* La2Rh3Si5 [Ibam]: r²SCAN minimum site-exchange energy of two unlike atoms 0.90 eV
* anti-Ruddlesden–Popper Bi2Ca4O: r²SCAN elongation of the Wulff shape 1, equilibrium morphology flatness 1.64, Wulff area ratio A_{hkl}/A_total for the dominant form 42 %, mean surface energy of the equilibrium morphology 0.62 J/m^2, E_f of a 5 nm nanoparticle -1.592 eV atom⁻¹, equilibrium morphology sphericity 0.87
* C4Ta2V3 [C2/m, No. 12], dilute P impurity: r²SCAN ΔH_sol(P on C site) 0.77 eV, heat of solution of phosphorus on the carbon sublattice at the solubility limit 2.37 eV, ΔV per P-for-C substitution 9.5 Å3
* MnWO4 [P2/c]: r2SCAN+U E_f(V_O) at the surface 5.01 eV
* F18InSb3 [P-3c1, No. 165]: r²SCAN V/N 14.2 Å3/atom [measured: volume 14.25 Å³/atom (200 K, diffraction)]
* Co6GeMn5 [Immm, No. 71]: r²SCAN modulus of rigidity (G) 122 GPa, modulus of elasticity 305 GPa
* TaNb4C4 [I4/m], dilute Se solute: r²SCAN ΔH_sol(Se on C site) 2.26 eV, heat of solution of selenium on the carbon sublattice at the solubility limit 3.60 eV, ΔV per Se-for-C substitution 13.2 Å3
* BPb7Sn24Te32 [R3m, No. 160]: HSEsol calculated band gap 0.00 eV
* HfRhSi [Pnma, No. 62], dilute Ge impurity: r²SCAN ΔH_sol(Ge on Si site) -0.92 eV, heat of solution of germanium on the silicon sublattice at the solubility limit -0.01 eV, ΔV per Ge-for-Si substitution 2.1 Å3
* O5SrV2 [Pmmn, No. 59]: HSE06 largest atomic magnetic moment 0.70 μB, spontaneous magnetization 0.00 T, energy change from FM to the most stable non-FM ordering -13 meV per magnetic atom
* CeCuRbTe4 [P4/nmm, No. 129]: r2SCAN+rVV10 V/N 30.7 Å3/atom
* Rb6PdSi2 [R-3m], (10-17) surface: r²SCAN specific surface energy 0.18 J/m^2
* (100)-oriented Ga2MgTe4 surface [I-4, No. 82]: the study of adsorption in HSE06+D4 (starting from r2SCAN+rVV10's structures) E_ads of CO (HSE06+D4) -0.62 eV
* tripotassium vanadate [I-42m, No. 121]: r²SCAN crystallographic density D_x 2.40 g/cm^3, energy above the convex hull of competing phases 71 meV per atom, cohesive energy E_c 4.62 eV atom⁻¹
* (102)-oriented Ag3La20LiS32 surface [I-4, No. 82]: r²SCAN specific surface energy 0.67 J/m^2
* H3Zr2 [P4_2/mcm, No. 132]: r²SCAN total magnetic moment per atom 0.00 Bohr magnetons per atom
* Ge2InSbTe5 [P3m1, No. 156], neutral Ge vacancy defect (Vac(Ge)), Ge-rich: r2SCAN+rVV10 E_form 0.02 eV
* ordered Mg0.25Zn0.75Se [Pmn2_1, No. 31]: HSE06 calculated band gap 2.79 eV
* ThWSi2 [Pnma]: r2SCAN+rVV10 E_form -0.49 eV atom⁻¹
* Fe4Mg3O24V6 [P-1, No. 2]: r²SCAN calculated band gap 1.95 eV
* (201)-oriented Ba3S5Si surface [Pnma, No. 62]: r²SCAN specific surface energy 0.48 J/m^2
* MnW17Se36 [Amm2]: r2SCAN+rVV10 crystallographic density D_x 8.97 g/cm^3, energy above the convex hull of competing phases 30 meV per atom, cohesive energy E_c 5.10 eV atom⁻¹
* (20-1)-oriented Pb4Sn11Te16W surface [I4/mmm, No. 139]: r2SCAN+rVV10 specific surface energy 0.42 J/m^2
* (10-13)-oriented hexagonal barium titanium oxide surface [P6_3/mmc, No. 194]: HSE06, as a correction to r2SCAN+rVV10 (remark: the crystal distorts in a learned potential) ionization potential from the HSE06 hybrid functional 6.67 eV, depth of the HSE06 conduction band minimum below the vacuum level 3.34 eV [measured: BaTiO3 (phase not stated): electron affinity 3.82 eV (conduction band minimum relative to vacuum)]
* Bi8Ga15OsP8 [C2, No. 5]: r2SCAN+rVV10 bulk elastic modulus 64 GPa
* Ca2Cl5Tl [Cmcm, No. 63]: a hybrid's calculation of manganese's light (HSE06 ΔSCF on r2SCAN+U's structure, scaled to measurement) luminescence energy of divalent manganese 1.938 eV
* Zr5TaSi4 [P4/m]: r2SCAN+rVV10 E_form -0.92 eV atom⁻¹
* O6Sc3V [Ia-3, No. 206]: HSE06 calculated smallest valence-to-conduction band separation at the same k-point 3.18 eV
* (001)-oriented B4Ta3Ti surface [Pmm2, No. 25]: BEEF-vdW, on RPBE's structures O adsorption energy (BEEF-vdW) -2.32 eV
* ReRh2Ti3 [P4/mmm, No. 123]: r²SCAN total magnetic moment per atom 0.00 Bohr magnetons per atom
* ordered Ag2Te0.5Se2.5 [P-1, No. 2]: HSE06 calculated smallest valence-to-conduction band separation at the same k-point 0.75 eV
* V2Fe3Pt3 [Pmmm]: r²SCAN modulus of rigidity (G) 103 GPa, modulus of elasticity 261 GPa